First-principles data

PBEsol run on trigonal NbTiCrN₃ [P3m1, trigonal], +1% biaxial strain in the (11-20) plane finished: net magnetic moment μ = 0.4 μ_B/atom
r²SCAN run on rhombohedral Fe₆TeSe₅ [R3, rhombohedral] finished: computed band gap E_g = 0.7 eV
rev-vdW-DF2 run on rhombohedral GeSnBr₂I₂ [R3m, rhombohedral], +2.4% uniaxial strain along [1-100] finished: mean strain normal to the load axis = -0.698 %
PBE run on Ni3Sb [Pmmn], +2% uniaxial strain along [001], other dimensions held finished: mean nearest-neighbor separation = 2.617 Å, minimum first-shell distance around Ni = 2.614 Å, longest Ni–neighbour distance in the first coordination sphere = 2.730 Å
MACE-MPA-0 (machine-learned potential) run on cubic In₂ZnS₄ finished: volume = 22 Å³/atom [lab value: volume = 21.21 Å³/atom (diffraction)]
PET-MAD-S 1.6+D3(BJ) (machine-learned potential) run on monoclinic LiSbS₂ [C2/c, monoclinic] finished: formation energy per atom = -0.9 eV/atom
EAM (force field) run on tetragonal NiPt₂Co₆Fe₅ [P4mm, tetragonal], -1.5% uniaxial strain along [110] finished: volume = 11 Å³/atom
LDA run on Ga₄TeSeS₂, 2D form (remark: doubtful) finished: ionisation energy = 5.5 eV
r²SCAN run on Ge2Sb2S5 [Cm], +1.6% uniaxial strain along [001] (remark: doubtful: the cells may differ in a second way, such as a distortion that only some of them made, so their differences needn't come from the stated change) finished: computed band gap E_g = 0.5 eV
WC run on orthorhombic Zr₂SnSrO₆ [Pmm2, orthorhombic] finished: volume = 14 Å³/atom
GFN1-xTB (tight binding) run on wurtzite InAs [P6₃mc, hexagonal] finished: G_VRH = 14.69 GPa, E_Hill = 40.35 GPa, c11 = 73.50 GPa, c12 = 44.43 GPa, c13 = 37.92 GPa, c33 = 91.01 GPa [lab value: InAs (F-43m): shear modulus = 28 GPa, Young's modulus = 76 GPa (polycrystal)]
LDA run on half-Heusler BiPdY [F4̄3m, cubic] finished: formation energy per atom = -1.0 eV/atom
r²SCAN run on orthorhombic Ge₅Si [Imm2, orthorhombic], +0.75% biaxial strain in the (001) plane finished: hole conductivity effective mass (directional harmonic mean) = 0.090 m_e, ΔE vs. the undeformed cell = 1.139 meV per atom, average in-plane stress (σ_xx + σ_yy)/2 (tensile > 0) = 1.080 GPa
r²SCAN+D3(BJ) run on hexagonal Bi₂Rb₃K₃ [P6̄m2, hexagonal] finished: computed band gap E_g = 0.3 eV
PBE run on orthorhombic AlGa₂PAs₂ [Imm2, orthorhombic] finished: compression modulus = 68 GPa
PBE run on trigonal Al₂Ru₃Cu [P3̄m1, trigonal], on the lattice of NbRu3Al2 finished: mean nearest-neighbor separation = 2.628 Å, average Cu-site bond length (8 nearest neighbors) = 2.648 Å
mBJ run on monoclinic ZnSnMg₄O₆ [P2/m, monoclinic] finished: computed minimum direct energy gap = 1.606 eV
PBE run on Ga₂TeSe, 2D form, +1% uniaxial strain along a shortest lattice vector finished: ΔE vs. the undeformed cell = 0.534 meV per atom, in-plane uniaxial stress (+ tensile, − compressive) = 0.574 N/m
PBEsol run on TiSiC2 [P3m1] finished: compression modulus = 190 GPa
HSE06@PBE run on HfZrO4 [P-4m2] finished: computed band gap E_g = 6.3 eV
PBEsol run on orthorhombic MnTe [Cmcm, orthorhombic], -2% uniaxial strain along [010] finished: computed band gap E_g = 0.0 eV [lab value: unstrained MnTe (NiAs type, P63/mmc): band gap = 1.3 eV (bulk crystal)]
r²SCAN run on monoclinic Mo₄Ti₄C₅ [Cm, monoclinic], +1% biaxial strain in the (010) plane finished: DOS within ~0.4 eV of E_F = 0.498 states/eV per atom, ΔE vs. the undeformed cell = 3.364 meV per atom, average in-plane stress (σ_xx + σ_yy)/2 (tensile > 0) = 4.474 GPa
HSE06@PBE run on trigonal GaAlAs₂ [P3m1, trigonal] finished: computed band gap E_g = 1.5 eV
HSEsol run on orthorhombic BiOBr [Pnma, orthorhombic], +0.75% biaxial strain in the (001) plane finished: computed band gap E_g = 3.6 eV [lab value: unstrained BiOBr (P4/nmm): band gap = 2.92 eV (experimental value quoted from Springer Materials)]